Computed values

Calculations on In3P2As (Imm2) with PBEsol (remark: without LO-TO splitting) yield a top zone-centre optical mode of 322 cm⁻¹.
With SevenNet-l3i5 (machine-learned potential), we obtain for a sheet of GeAsSe (+1% uniaxial strain in its plane, at right angles to a shortest lattice vector) (remark: without LO-TO splitting) a top zone-centre optical mode of 273 cm⁻¹.
With SevenNet-0 (machine-learned potential), we obtain for Hf₃NbO₈ (Amm2, no. 38) (remark: without LO-TO splitting) a top zone-centre optical mode of 622 cm⁻¹.
Calculations on a sheet of SnSb₂Te₄ with PBEsol (remark: without LO-TO splitting) yield a top zone-centre optical mode of 170 cm⁻¹.
With PBEsol, we obtain for CaTi₂SnO₆ (Fm3̄m, no. 225) (remark: without LO-TO splitting) a top zone-centre optical mode of 850 cm⁻¹.
With optB88-vdW, we obtain for YPtBi (F-43m) (+2% uniaxial strain along [111], other dimensions held) (remark: without LO-TO splitting) a top zone-centre optical mode of 151 cm⁻¹.
With SevenNet-0 (machine-learned potential), we obtain for Pb2SnTiO6 (Pmm2) (remark: without LO-TO splitting) a top zone-centre optical mode of 773 cm⁻¹.
With PET-OMat-S (machine-learned potential), we obtain for WC-type NbN (at 12 GPa) (remark: without LO-TO splitting) a top zone-centre optical mode of 574 cm⁻¹.
Calculations on BiSbS₃ (R3m, no. 160) with PBEsol+D3 (remark: without LO-TO splitting) yield a top zone-centre optical mode of 280 cm⁻¹.
Calculations on Hg₂Zn₂S₃Se (P3m1, no. 156) with Stillinger-Weber (force field) (remark: without LO-TO splitting) yield a top zone-centre optical mode of 448 cm⁻¹.
With MACE-MPA-0 (machine-learned potential), we obtain for YAlO3 (R3) (remark: without LO-TO splitting) a top zone-centre optical mode of 670 cm⁻¹.
With LDA, we obtain for Cs2SnBrI5 (I4mm) (remark: without LO-TO splitting) a top zone-centre optical mode of 185 cm⁻¹.
Calculations on In3GaN3As (P3m1) (+3% shear strain between [0001] and [11-20]) with PET-OMAD-S (machine-learned potential) (remark: without LO-TO splitting) yield a top zone-centre optical mode of 551 cm⁻¹.
With PBE+D3(BJ), we obtain for Ga₂TeSe (R3m, no. 160) (biaxially strained by +2% in the (0001) plane) (remark: without LO-TO splitting) a top zone-centre optical mode of 280 cm⁻¹.
Calculations on Pb3Hg3Zn2Se8 (Cmm2) with PBEsol (remark: without LO-TO splitting) yield a top zone-centre optical mode of 196 cm⁻¹.
With PBE, we obtain for ZrNbN₂ (P6̄m2, no. 187) (biaxially strained by +3% in the (0001) plane) (remark: without LO-TO splitting) a top zone-centre optical mode of 608 cm⁻¹.
With PBE, we obtain for In₂PAs (P4̄m2, no. 115) (remark: without LO-TO splitting) a top zone-centre optical mode of 278 cm⁻¹.
With PBEsol, we obtain for LiNbO₃ (P4mm, no. 99) (strained +1.12% in shear between [001] and [110]) (remark: without LO-TO splitting) a top zone-centre optical mode of 747 cm⁻¹. In experiments on unstrained LiNbO3 (R-3), the highest zone-centre phonon is 738 cm⁻¹ (powder, Raman scattering).
With r2SCAN, we obtain for ThSi (P63/mmc) (+3% uniaxial strain along [0001], other dimensions held) (remark: without LO-TO splitting) a top zone-centre optical mode of 256 cm⁻¹.
Calculations on TiSiC2 (P63mc) (+2% biaxial strain in the (0001) plane) with PET-OMAD-S (machine-learned potential) (remark: without LO-TO splitting) yield a top zone-centre optical mode of 768 cm⁻¹.
With PET-OMat-S (machine-learned potential), we obtain for wurtzite CdSe (P6₃mc, no. 186) (-2% uniaxial deformation along [0001]) (remark: without LO-TO splitting) a top zone-centre optical mode of 179 cm⁻¹.
With PET-MAD-S 1.6 (machine-learned potential), we obtain for SeMoO₆ (P4/mmm, no. 123) (remark: without LO-TO splitting) a top zone-centre optical mode of 802 cm⁻¹.
With r2SCAN, we obtain for HfZr3O8 (I-42m) (at 6 GPa) (remark: without LO-TO splitting) a top zone-centre optical mode of 720 cm⁻¹.
With revPBE, we obtain for CsSnClI₂ (Pmmm, no. 47) (remark: without LO-TO splitting) a top zone-centre optical mode of 102 cm⁻¹.